{"formula": "antifluorite Mg2Sn", "sg": "Fm-3m", "xc": "PET-OMat-S (machine-learned potential)", "volume per atom [A^3/atom]": 26, "measured": "volume 25.73 Å³/atom (diffraction)"}
{"formula": "BaSrNiAsO6", "sg": "No. 216", "xc": "LDA", "remark": "doubtful", "near-Fermi-level density of states (DOS, window half-width ≈ 0.2 eV) [states/eV per atom]": 0.453}
{"formula": "ordered Rb2Zn0.5Hg0.5Cl4", "sg": "No. 6", "xc": "vdW-DF-cx", "remark": "doubtful", "orientationally averaged effective hole mass (harmonic average) [m_0]": 1.193}
{"formula": "ZrSiC2", "sg": "No. 156", "case": "under biaxial strain of +2% in the (0001) plane", "xc": "PBEsol", "remark": "without LO-TO splitting", "highest-frequency Γ mode without LO–TO splitting [cm-1]": 837}
{"formula": "MoHfS4", "sg": "No. 187", "xc": "LDA", "softest optical mode frequency at q = 0 (negative if unstable) [cm-1]": 28.85}
{"formula": "Ag6STeI2", "sg": "No. 5", "xc": "r2SCAN", "remark": "doubtful: it includes the strain energy of another functional's geometry", "ΔHf [eV atom⁻¹]": -0.2}
{"formula": "CuSe", "case": "sheet", "xc": "HSE06", "calculated E_gap [eV]": 0.0}
{"formula": "WRuIrCo", "sg": "No. 47", "case": "in the unit cell of NbRuIrCo", "xc": "PBEsol", "near-Fermi-level density of states (DOS, window half-width ≈ 0.2 eV) [states/eV per atom]": 0.544, "average band velocity magnitude at EF [10⁵ m/s]": 4.591, "largest atomic spin magnetic moment [Bohr magnetons]": 0.000}
{"formula": "Ca3SiGe5", "sg": "No. 146", "case": "under biaxial strain of -2.4% in the (0001) plane", "xc": "r2SCAN", "near-Fermi-level density of states (DOS, window half-width ≈ 0.2 eV) [states/eV per atom]": 0.072}
{"formula": "chalcopyrite MgSnAs2", "sg": "I-42d", "xc": "PET-OMAD-S (machine-learned potential)", "bulk modulus B [GPa]": 49}
{"formula": "rock salt lithium chloride", "xc": "PBE", "polycrystalline longitudinal sound velocity [km/s]": 5.369, "polycrystalline shear wave velocity [km/s]": 3.156, "θD^el [K]": 404.9, "measured": "longitudinal speed of sound 5.256 km/s (rock salt, 295 K, Hill average of single-crystal constants, ultrasonic pulse), transverse speed of sound 3.052 km/s (rock salt, 295 K, Hill average of measured single-crystal constants, ultrasonic pulse), Debye temperature 422 K (calorimetric, limit T to 0 K)"}
{"formula": "Cd3BeSe3Te", "sg": "No. 156", "xc": "PBEsol", "orientationally averaged effective hole mass (harmonic average) [m_0]": 0.232, "modulus of rigidity (Hill average) [GPa]": 18.00, "VRH Young's modulus [GPa]": 48.52, "C11 [GPa]": 74.41, "C12 [GPa]": 40.27}
{"formula": "BiSbS3", "case": "free-standing 2D crystal", "xc": "HSE06@PBE", "conduction band minimum below the vacuum level [eV]": 5.1}
{"formula": "NiSiC", "sg": "No. 216", "xc": "PBEsol", "near-Fermi-level density of states (DOS, window half-width ≈ 0.2 eV) [states/eV per atom]": 0.286, "average band velocity magnitude at EF [10⁵ m/s]": 4.821}
{"formula": "spinel MgRh2O4", "sg": "Fd-3m", "case": "-2% uniaxial strain along [001]", "xc": "PET-OMat-S (machine-learned potential)", "volume per atom [A^3/atom]": 11, "measured": "unstrained MgRh2O4 (Fd-3m): volume 11.08 Å³/atom (diffraction)"}
{"formula": "YSc2InN4", "sg": "R-3m", "case": "-3.6% uniaxial strain along [0001]", "xc": "PBEsol", "softest optical mode frequency at q = 0 (negative if unstable) [cm-1]": 106.2, "relative permittivity εr (electronic contribution, averaged over directions)": 10.12, "directionally averaged long-wavelength refractive index": 3.182}
{"formula": "TaTiV2O8", "sg": "No. 8", "case": "biaxially strained by -3% in the (001) plane, cell otherwise fixed", "xc": "PBEsol0", "largest atomic spin magnetic moment [Bohr magnetons]": 1.204}
{"formula": "SiGe", "sg": "R3m", "case": "+2.4% biaxial strain in the (0001) plane", "xc": "PBE", "remark": "without LO-TO splitting", "highest-frequency Γ mode without LO–TO splitting [cm-1]": 421, "measured": "Si0.5Ge0.5 (diamond-type random alloy, Fd-3m): highest zone-centre phonon 490 cm⁻¹ (film, 300 K, Raman scattering)"}
{"formula": "NiPt", "sg": "No. 221", "case": "at a pressure of 1.5 GPa", "xc": "r2SCAN", "remark": "doubtful: it includes the strain energy of another functional's geometry", "H − H(CuPt-type) [meV/atom]": 92.34}
{"formula": "MgAg2", "sg": "No. 71", "case": "uniaxial strain ∥ [001]: -2.25%, transverse dimensions constant", "xc": "EAM (force field)", "remark": "doubtful: it relaxed to a cell whose proportions differ from the given one's by over 8%", "softest optical mode frequency at q = 0 (negative if unstable) [cm-1]": 86.95}
{"formula": "MgMnZn8O10", "sg": "No. 156", "xc": "PBE+U", "a-axis lattice constant [Å]": 3.306, "unit cell dimension c [Å]": 26.57}
{"formula": "Cu2NiSn", "sg": "Amm2", "xc": "PET-OMat-S (machine-learned potential)", "bulk modulus B [GPa]": 126}
{"formula": "Fe3Se4 (triiron tetraselenide)", "sg": "No. 12", "case": "biaxially strained by +1.6% in the (010) plane, cell otherwise fixed", "xc": "PBEsol", "near-Fermi-level density of states (DOS, window half-width ≈ 0.2 eV) [states/eV per atom]": 0.879, "spin polarization ratio near the Fermi energy [%]": -38.44, "largest atomic spin magnetic moment [Bohr magnetons]": 1.706, "measured": "unstrained Fe3Se4 (monoclinic Cr3S4 type, C2/m): ordered moment 2.89 μB (powder, for Fe, 4.2 K, neutron diffraction)"}
{"formula": "VPtSi", "sg": "No. 216", "xc": "PBEsol", "volume per atom [A^3/atom]": 16}